Simulation summary

- Co8CrMo (P4/m): PET-OMat-S (machine-learned potential) elastic constant C44 154.2 GPa, Poisson's ratio (Hill average) 0.235, longitudinal speed of sound in a polycrystal 5.697 km/s, transverse speed of sound in a polycrystal 3.354 km/s, elastic Debye temperature 495.0 K
- Cs3HIRbTe (I4mm): PET-MAD-S 1.6+D3(BJ) (machine-learned potential) energy of formation -1.15 eV/atom
- CuRh2Zr (Fm-3m), in the NbRh2Cu lattice: optB86b-vdW density of states within about 0.2 eV of the Fermi level 0.864 states/eV per atom, mean Fermi velocity 2.694 10⁵ m/s
- AlSCl (P3m1), +0.5% uniaxial strain along [1-100]: LDA lowest optical phonon at the zone centre (negative if imaginary) 69.09 cm⁻¹
- Al2Ru (I4/mmm): rSCAN theoretical band gap 0.00 eV; vs lab value: Al2Ru (Fddd): band gap 0.3 eV (polycrystal, 95% dense, Arrhenius fit of resistivity above 500 K)
- As2Ga3In2Sb3 (R3m), (10-10) plane strained biaxially by -1%: r²SCAN energy relative to the unstrained cell 1.772 meV/atom, mean in-plane stress, positive in tension -1.061 GPa
- InMnO3 (P63/mmc), at 3 gigapascals: PBEsol (remark: without LO-TO splitting) top optical phonon 700 cm-1; vs lab value: InMnO3 (hexagonal ferroelectric P6_3cm, P63cm) at ambient pressure: highest zone-centre phonon 680 cm⁻¹ (10 K, polarised Raman spectroscopy)
- As2BaTi (P63/mmc): r²SCAN lattice constant a 3.964 Å, lattice constant c 14.49 Å, density 5.642 g/cm³, mean distance to the nearest neighbour 2.800 Å, shortest distance from As to its first shell of neighbours 2.660 Å, longest distance from As to its first shell of neighbours 2.660 Å